First-principles data

- CrKTe₂ in #166: rMS-RPBEl total magnetic moment per atom 0.75 Bohr magnetons per atom
- Au₄TiMg(110) in #123, 7.2 Å thick film: MS1 WF 4.51 eV
- Ga₂CoFe₄ in #166: r²SCAN (remark: doubtful) Hill-averaged shear modulus GH 64.82 GPa, Young's modulus E in the Hill approximation 169.7 GPa, elastic stiffness coefficient c11 273.9 GPa, elastic stiffness coefficient c12 109.1 GPa, elastic stiffness coefficient c13 61.85 GPa, elastic stiffness coefficient c33 321.1 GPa
- Al₂Rh in #189, palladium at the rhodium position (site 1 of 2), doped with 5.56% palladium: HISS near-Fermi-level density of states (DOS, window half-width ≈ 0.4 eV) 0.210 states/eV per atom
- AlAu₂Ti(110) in #225, 6.8 Å thick film: HSE06 calculated band gap 0.00 eV
- C40 chromium disilicide(0001), 12.6 Å thick film: LDA WF 4.46 eV [experiment: CrSi2 (P6222): work function 3.7 eV]
- Co₅Ta(100) in #65, 5.3 Å thick film: LDA total magnetic moment per atom 0.98 Bohr magnetons per atom
- InCoIrSc(110) in #216, 8.9 Å thick film: HSE06 near-Fermi-level density of states (DOS, window half-width ≈ 0.2 eV) 0.507 states/eV per atom
- ferroelectric LiTaO3 in R3c, Al substituting for Ta, 1 in 8: mTASK calculated maximum bandgap in the neighbourhood of the Fermi energy 3.234 eV, calculated highest occupied to lowest unoccupied eigenvalue gap 1.106 eV [experiment: undoped LiTaO3 (R3c): band gap 4.5 eV (UV absorption edge)]
- ZnNiHf₂N(100) in #129, 11.9 Å thick film: PBEsol WF 3.90 eV
- Zn₃Ni₁₂Ge in #229: r²SCAN total magnetic moment per atom 0.29 Bohr magnetons per atom
- MnMgC₂O₆ in #148, fluorine at the oxygen position, 1-in-18 replacement: PBEsol+DMFT long-time d-shell moment in the paramagnet (maximum over sites) 4.875 μB, maximum equal-time d-shell moment 4.888 μB